| Formula | Symmetry | Case | experiment | Method | Remark | Magnetic moment [μB/atom] |
|---|---|---|---|---|---|---|
| hexagonal Gd2O3 | P-3m1 | (11-20) surface, 3.7 Å film | - | PBEsol | - | 2.80 |
| MnHgSe2 | R-3m | - | - | PBEsol | - | 0.66 |
| PdNi3 | C2/m | - | Ni0.75Pd0.25 (alloy, Fm-3m): saturation moment per atom = 0.59 μB | r2SCAN | - | 0.67 |
| CoRhTi₄ | P4/mmm, #123 | - | - | LDA | - | 0.00 |
| CeOBiS₂(101) surface | P4/nmm, #129 | 7.8 Å film | - | PBEsol | - | 0.12 |
| Pt₇MnSi₂(100) surface | I4/mmm, #139 | 7.9 Å film | - | r2SCAN | not the ground state | 0.45 |
| ordered BaMnAl₀.₅In₂.₅ | I4/mmm, #139 | - | - | HSE06 | not the ground state | 0.46 |
| Ni₈Sb(001) surface | I4/mmm, #139 | 7.2 Å film | - | MVS | doubtful | 0.58 |